Computed values

| Compound | Space group | System | expt. | Method | Remark | Result |
|---|---|---|---|---|---|---|
| HfRuN2 | P-6m2 | - | - | PBE | - | electronic DOS in a window of about ±0.2 eV centered on the Fermi energy 0.715 states/eV per atom; avg. Fermi velocity v_F 2.671 10⁵ m/s |
| MnFeNi6 | P4/mmm | - | - | PBEsol | - | softest optical mode frequency at q = 0 (negative if unstable) 163.5 cm^-1 |
| gallium mononitride | Fmm2, #42 | pressurized to 1.5 GPa | GaN (hexagonal, P63mc) at ambient pressure: band gap 3.44 eV (298 K) | rVV10 | doubtful | calculated minimum direct band gap 1.487 eV |
| Si₃Ge₃N₈ | Pm, #6 | -2.25% isotropic strain within the (001) plane | - | PBEsol | doubtful | direction-averaged hole mass m_h (harmonic mean) 6.831 m₀ |
| zinc blende gallium monoarsenide | F4̄3m, #216 | pressurized to 4 GPa | GaAs (F-43m) at ambient pressure: volume 22.59 Å³/atom (diffraction) | PBE | - | average volume per atom 22.4 Å³ per atom |
| AlB2 | P6/mmm | -1.5% biaxial strain in the (0001) plane | - | r2SCAN | - | electronic DOS in a window of about ±0.2 eV centered on the Fermi energy 0.116 states/eV per atom; ΔE vs. the undeformed cell 8.749 meV atom⁻¹; average in-plane normal stress (+ tensile, − compressive) -10.64 GPa |
| Hf₄ZnPbC₂ | P6̄m2, #187 | - | - | MS2 | - | electronic DOS in a window of about ±0.2 eV centered on the Fermi energy 0.378 states/eV per atom |
| Ga3ScB2N6 | P3m1 | - | - | vdW-DF-C09 | doubtful: it includes the strain energy of another functional's geometry | formation energy per atom -0.37 eV per atom |
| Pb₂SeTe | R3̄m, #166 | pressurized to 0.5 GPa | PbSe0.5Te0.5 (alloy, Fm-3m) at ambient pressure: band gap 0.3 eV (300 K, optical gap) | WC | - | calculated E_gap 0.36 eV |
| AlNbO4 | P-4m2 | - | - | PET-OMat-S+D3(BJ) (machine-learned potential) | - | average volume per atom 10.0 Å³ per atom |
| TlFeO₃ | R3̄c, #167 | -2% isotropic strain within the (101̄0) plane | - | revTPSS | - | electronic DOS in a window of about ±0.2 eV centered on the Fermi energy 0.438 states/eV per atom; spin polarization ratio near the Fermi energy -44.89 %; maximum local spin moment 2.795 Bohr magnetons |
| LaLuAl₂O₆ | I4̄2m, #121 | - | - | MACE-MPA-0 (machine-learned potential) | without LO-TO splitting | maximum zone-center phonon frequency (no LO-TO splitting) 748 cm^-1 |
| LaPd₂ | P6/mmm, #191 | +1% isotropic strain within the (0001) plane | - | PBE | - | electronic DOS in a window of about ±0.2 eV centered on the Fermi energy 0.567 states/eV per atom; avg. Fermi velocity v_F 4.432 10⁵ m/s; ΔE vs. the undeformed cell 2.087 meV atom⁻¹; average in-plane normal stress (+ tensile, − compressive) 1.698 GPa |
| InS | P63/mmc | started as NiAs type | InS (Pnnm): formation enthalpy -138.1 kJ/mol (298.15 K) | r²SCAN+D3(BJ) | doubtful: it includes the strain energy of another functional's geometry | formation energy per atom -0.55 eV per atom |
| Hf₂Ti₂CN₃ | Pmm2, #25 | - | - | WC | - | electronic DOS in a window of about ±0.2 eV centered on the Fermi energy 0.363 states/eV per atom |
| PbGeO₂ | Cm, #8 | at the lattice parameters of SnGeO₂ | - | rev-vdW-DF2 | - | average electron effective mass 0.37 m₀ |